GGA-PBEsol predicts that SnMoW [I4/mmm] (+1% biaxial strain parallel to (001)) has a cell volume per atom of 18.6 Å^3/atom.

r2SCAN+SOC gives MgK$_2$GeCl$_6$ [R$\bar{3}$] a cell volume per atom of 26.0 Å^3/atom.

GGA-PBEsol gives Au$_2$Rb$_4$HCl [P2/m] a cell volume per atom of 35.7 Å^3/atom.

MS0 predicts that AlHfC$_2$ [P4/mmm] has a cell volume per atom of 11.3 Å^3/atom.

HSE gives LiNbOsSn [F-43m] a cell volume per atom of 15.6 Å^3/atom.

r²SCAN predicts that NaAgBr2 [R-3m] has a cell volume per atom of 25.3 Å^3/atom.

r2SCAN+SOC gives MoTiC [Pmn2$_1$] a cell volume per atom of 12.5 Å^3/atom.

BEEF-vdW gives SnPb$_7$Te$_8$ [Fm$\bar{3}$m] a cell volume per atom of 36.3 Å^3/atom.

r²SCAN predicts that Hf$_3$Sr$_2$O$_8$ [C2/m] has a cell volume per atom of 15.2 Å^3/atom.

r2SCAN+D3(BJ)-ATM+SOC gives TiWSi$_3$C$_5$ [P3m1] ([11$\bar{2}$0] axis strained uniaxially by -1.6%) a cell volume per atom of 11.2 Å^3/atom.

vdW-DF3-opt1 gives silver monochloride (AgCl) [P6$_3$/mmc] a cell volume per atom of 20.2 Å^3/atom. In experiments on AgCl (Fm-3m), the volume is 21.33 Å³/atom (diffraction).

r2SCAN+SOC predicts that InCuSSe [I2$_1$2$_1$2$_1$] ([001] axis strained uniaxially by -0.75%) has a cell volume per atom of 22.8 Å^3/atom.

HSE gives AcRhH6 [R-3m] (-2% biaxial strain in the (0001) plane) a cell volume per atom of 9.7 Å^3/atom.

r2SCAN+SOC predicts that CsSnFBr2 [P21/m] has a cell volume per atom of 31.9 Å^3/atom.

rSCAN predicts that CsAlSi [P-6m2] has a cell volume per atom of 32.7 Å^3/atom.

r2SCAN+rVV10 gives CuZnBa$_4$O$_6$ [C2/m] a cell volume per atom of 17.1 Å^3/atom.

TM gives In4GaP2Sb3 [R3m] (+1% biaxial strain in the (0001) plane) a cell volume per atom of 29.8 Å^3/atom.

r²SCAN gives InRu$_2$Nb [Fm$\bar{3}$m] a cell volume per atom of 15.9 Å^3/atom.

HSE gives Pb$_2$PtCaO$_6$ [Cmmm] a cell volume per atom of 13.8 Å^3/atom.

vdW-DF2 gives AuZr [Cmcm] a cell volume per atom of 22.2 Å^3/atom.

PET-OMat-S (machine-learned potential) gives Sn$_2$HgMgAs$_3$P [P1] (+2.25% biaxial strain parallel to (001)) a cell volume per atom of 28.9 Å^3/atom.

rVV10 gives In3Ga3S3TeSe2 [P31m] a cell volume per atom of 27.5 Å^3/atom.

r²SCAN predicts that V2MnFe [Fm-3m] (remark: doubtful) has a cell volume per atom of 13.2 Å^3/atom.

MACE-MPA-0 (machine-learned potential) gives SnMg$_3$O [Pm$\bar{3}$m] a cell volume per atom of 16.3 Å^3/atom.

PET-OMAD-S+D3(BJ) (machine-learned potential) predicts that AuPS$_2$ [Cm] ([001] axis strained uniaxially by +0.8%) has a cell volume per atom of 19.5 Å^3/atom.

r²SCAN gives Pt$_2$Zr$_2$Sr [I4/mmm] a cell volume per atom of 23.8 Å^3/atom.

MACE-MPA-0 (machine-learned potential) predicts that Hf4Au4InGa3 [P-43m] has a cell volume per atom of 21.1 Å^3/atom.

r²SCAN gives InPtTa [F$\bar{4}$3m] a cell volume per atom of 20.1 Å^3/atom.

BEEF-vdW gives In$_2$Rh [I4/mcm] a cell volume per atom of 21.0 Å^3/atom.

r²SCAN predicts that Au2CdSnTe4 [I-42m] has a cell volume per atom of 33.3 Å^3/atom.

HSE gives Li2PbGeSe3S [Cm] a cell volume per atom of 23.6 Å^3/atom.

TM gives ZnCo$_2$Zr [Fm$\bar{3}$m] a cell volume per atom of 13.3 Å^3/atom.